First-principles data

Zr6RuO in Pmc21, (010) surface by r²SCAN → specific surface energy 1.86 J/m2
monoclinic Sr2Bi2O5 (strontium bismuth oxide) in P21/m by r²SCAN → STH level depth 1.19 eV, self-trapping energy of the hole polaron 0.11 eV
trigonal CdSbAs in P3m1 by r2SCAN+rVV10 → bulk modulus 54 GPa
monoclinic CuTaO3 (copper tantalum oxide) in C2/m, (110) facet by r²SCAN → adsorption energy of atomic hydrogen on a surface anion 0.90 eV
tetragonal praseodymium oxytelluride in I4/mmm by HSE06 (remark: 4f levels left out) → computed bandgap 2.36 eV [experiment: band gap = 2.6 eV (powder, diffuse reflectance)]
Cu2ZnIn2S5 in C2221 by r2SCAN+rVV10 → donor level depth E_C − E_D (hydrogenic model) 15.0 meV, effective donor Bohr radius a_D 45.3 Å, total (electronic + ionic) dielectric constant ε_0 for screening of a point charge 10.6
CaGeSe2 in Pm by DD-RSH-CAM with spin-orbit coupling → computed DD-RSH-CAM minimum direct gap minus fundamental gap 0.00 eV
cubic calcium peroxide in Pa-3 by r²SCAN → net spin moment 0.00 Bohr magnetons per atom